Computed values

LDA gives a neutral W antisite on the Mo site in WMo2TaN4 (space group P-6m2) (32 atoms per supercell, pure elements as reference) (remark: doubtful: it includes the strain energy of another functional's geometry) a defect formation enthalpy ΔHf of 0.5 eV.
PBE gives a (010) film of InI (indium monoiodide) (~12 Å thick) an IP of 4.4 eV.
PBEsol predicts that the neutral Cd self-interstitial in Cd3S2Se (space group P3m1) (24 atoms per supercell, pure elements as reference) (remark: doubtful: it includes the strain energy of another functional's geometry) has a defect formation enthalpy ΔHf of 1.9 eV.
PBEsol gives PtNiGe2 (space group Pmc2_1) (remark: doubtful: it includes the strain energy of another functional's geometry) a ΔEf of -0.4 eV atom⁻¹.
PBE predicts that Sc2MgZnAl2O8 (space group Imm2) (remark: doubtful: it includes the strain energy of another functional's geometry) has a mixing energy relative to ScZnAlO4 and ScMgAlO4 in the Imma structure of -1.430 meV atom⁻¹.
PBE gives the (110) surface plane of CuAlTe2 (copper aluminium ditelluride) (space group I-42d) (slab thickness = 4.3 Å) a theoretical Eg of 1.9 eV. As measured, bulk CuAlTe2 (I-42d) has a band gap of 2.06 eV (approximate).
PBE gives the (10-10) surface of PbZnSSe (space group P63mc) (3.4 Å film) a surface formation energy of 0.2 J/m2.
HSE06 gives a sheet of CeZrO2S2 (space group R3m) (1-layer slab) a theoretical Eg of 2.1 eV.
r²SCAN+rVV10 predicts that the (110) surface plane of NaFeF3 (sodium iron trifluoride) (space group Cmcm) (slab thickness = 12.1 Å) (remark: doubtful: it includes the strain energy of another functional's geometry) has a surface formation energy of 0.7 J/m2.
PBE gives a MgZn4SSe4(11-20) slab (space group R3m) (slab thickness = 8.1 Å) an E_vac − E_CBM of 3.8 eV.
PBE gives a wurtzite cadmium monosulfide(11-20) slab (slab thickness = 8.4 Å) an E_vac − E_CBM of 4.3 eV. When CdS (P63mc) is measured, the electron affinity is 4.5 eV (approximate value).
PBE predicts that the (10-11) surface plane of Li6TeO6 (lithium orthotellurate) (space group R-3) (slab thickness = 10.0 Å) has a mean distance to the closest neighbouring atom of 1.924 Å, a film thickness (nucleus to nucleus) of 8.577 Å and a min. internuclear distance of 1.853 Å.
PBEsol gives TaNb5N6 (space group P-6) a ΔEf of -1.4 eV atom⁻¹.
PBE+D3(BJ) predicts that Ge replacing Sb (next to 2 Se and 4 Te) in Sb4Se3Te3 (space group P-1) (sublattice concentration 1/12) has an energy of substitution of 0.1 eV.
optB88-vdW predicts that ZrNbCN (space group P4/mmm) has an average DOS within approximately ±0.4 eV of the Fermi level of 0.387 states/eV per atom.
PBEsol gives Bi substituting for Ag in Cr2AgTe4 (space group I41/amd) (1 in 4) a cell parameter a of 8.089 Å, a c-axis lattice parameter of 11.41 Å, an average distance from the dopant site to its 4 nearest neighbors of 2.926 Å and a change in cell volume per atom of 4.044 %.
PBE gives ZnCdSn2O6 (space group R3) a transverse acoustic velocity vT in polycrystalline form of 2.373 km s⁻¹ and a θD^el of 340.9 K.
LDA predicts that a TiAu2(001) slab (space group I4/mmm) (slab thickness = 16.9 Å) (remark: doubtful) has a work function of 5.5 eV.
PBE+D3(BJ) predicts that TaMoS2Te2 (space group P-6m2) has a cell parameter a of 3.368 Å and a c-axis lattice parameter of 12.87 Å.
PBE gives Sn replacing Nb in cubic columbium carbide (6.25% Sn doping) a cell parameter a of 4.502 Å, an average distance from the dopant site to its 6 nearest neighbors of 2.277 Å and a change in cell volume per atom of 1.275 %.
PBEsol gives a neutral La-site vacancy in CsLaS2 (space group R-3m) (biaxially strained by +2% in the (0001) plane (ordered-cell indices), supercell of 28 atoms, chemical potentials of the pure elements) a defect formation enthalpy ΔHf of 10.0 eV.
PBEsol predicts that SnSi (space group I-4m2) has an average DOS within approximately ±0.4 eV of the Fermi level of 0.425 states/eV per atom.
PET-OMat-S (machine-learned potential) gives chalcopyrite CGSe an atomic volume of 23 Å^3/atom. Measurements on CuGaSe2 (I-42d) find a volume of 21.76 Å³/atom (293 K, diffraction).
PBE predicts that fcc elemental gallium has an average DOS within approximately ±0.4 eV of the Fermi level of 0.405 states/eV per atom.
r²SCAN+D3(BJ) gives a sheet of Ga4SeS3 (space group Cm) (2 layers) (remark: doubtful) a directionally averaged hole effective mass (harmonic mean) of 4.334 mₑ.
PBE predicts that a TiHfCN(110) slab (space group P4/mmm) (slab thickness = 6.7 Å) has an average DOS within approximately ±0.2 eV of the Fermi level of 0.272 states/eV per atom.
LDA predicts that a neutral S-site vacancy in Li2Be2GeS (space group P4mm) (24 atoms per supercell, pure elements as reference) (remark: doubtful: it includes the strain energy of another functional's geometry) has a defect formation enthalpy ΔHf of 3.7 eV.
PBEsol predicts that a neutral C-site vacancy in TaMoC2 (space group P-6m2) (supercell of 36 atoms) has an average DOS within approximately ±0.4 eV of the Fermi level of 0.451 states/eV per atom.
PBEsol gives a yellow-phase rubidium triiodoplumbate(010) slab (slab thickness = 7.1 Å) a mean distance to the closest neighbouring atom of 3.134 Å, a film thickness (nucleus to nucleus) of 7.505 Å and a min. internuclear distance of 2.884 Å.
PBE predicts that BaSrHfTiO6 (space group Pmmm) has an average nearest-neighbor distance around Hf (CN = 5) of 2.072 Å.
PBE gives a (110) film of ScRu (~9 Å thick, outermost Sc replaced by Nb) a mean distance to the closest neighbouring atom of 2.653 Å, an out-of-plane distance between the outermost atoms of 6.614 Å and a distance from a substituted site to the nearest host atom in the film of 2.599 Å.
PET-MAD-S 1.6 (machine-learned potential) gives CuInSe2 (copper indium selenide) (space group Pmn2_1) (remark: without LO-TO splitting) a maximum zone-center phonon frequency (no LO-TO splitting) of 233 1/cm. Measurements on CuInSe2 (I-42d) find a highest zone-centre phonon of 212 cm⁻¹ (unpolarised far-infrared reflectivity).